compound & symmetry & case & functional & result & measured \\
\hline
AlGa2Sc3N6 & C2/m & - & GGA-PBEsol & mass density 5.220 g/cc; average distance from each atom to its closest neighbor 2.061 Å; unit cell dimension a 10.21 Å; b-axis lattice constant 3.109 Å; cell length c 8.490 Å; β angle of the conventional unit cell 114.5 ° & - \\
PtSeTe & P3m1 & - & PBE+D3(BJ) & unit cell dimension a 3.925 Å; cell length c 4.890 Å; mass density 10.23 g/cc; average distance from each atom to its closest neighbor 2.611 Å & - \\
NbTiO4 & Cmmm & - & LDA & density of electronic states g(E) within roughly 0.2 eV on either side of the Fermi level 0.594 states/eV per atom & - \\
cubic CsSnBr3 & Pm-3m & - & r²SCAN & mass density 4.091 g/cc; average distance from each atom to its closest neighbor 3.163 Å; unit cell dimension a 5.843 Å; average distance from the Sn site to its 6 nearest neighbors 2.921 Å & a = 5.804 Å (powder, 300 K) \\
Ca2CuS3 & P-6 & - & PET-OMat-S (machine-learned potential) & cell volume per atom 27.5 Å³/atom & - \\
SnZrS2Se2 & C2 & +3% uniaxial strain along [010] & GGA-PBE & cell volume per atom 33.0 Å³/atom & - \\
CuAu-ordered Ga0.5Al0.5N & P-4m2 & - & PBE+D3(BJ) & theoretical bandgap energy 2.69 eV & - \\
PrAlSn & I41md & +1.5% biaxial strain in the (001) plane & SevenNet-0 (machine-learned potential) & E(ε) − E(0) 2.155 meV atom⁻¹; mean in-plane stress (negative in compression) 0.855 GPa & - \\
2H-WTe2 & - & - & LDA & electron effective mass m* 0.42 mₑ & - \\
RuAl2 & I4/mmm & - & r²SCAN & heat of formation -0.76 eV atom⁻¹ & - \\
K2FeCoSe4 & C2 & - & GGA-PBE & minimum distance from Se to its nearest neighbors 2.323 Å; maximum distance from Se to its first-shell neighbors 2.333 Å & - \\
ordered Hf0.25Zr0.75O2 & Amm2 & +2.25% uniaxial strain along [010], other dimensions held & CHGNet 0.3.0+D3(BJ) (machine-learned potential) & E(ε) − E(0) 5.402 meV atom⁻¹; axial stress under uniaxial loading (tensile positive) 6.497 GPa & - \\
Sn3TiS3Se5 & P3m1 & +1% biaxial strain in the (0001) plane & GGA-PBEsol & theoretical bandgap energy 0.16 eV & - \\
FeCoCdPb & P4mm & - & SevenNet-l3i5 (machine-learned potential) & heat of formation 0.46 eV atom⁻¹ & - \\
PbTlBr3 & Pm-3m & - & revPBE+D3(BJ) & lowest Γ-point phonon frequency excluding acoustic modes (imaginary reported as negative) -37.86 cm^-1 & - \\
NbKSe2 & P63/mmc & -3% biaxial strain in the (0001) plane & GGA-PBE & ε⊥ (normal to the (0001) plane) 1.445 % & - \\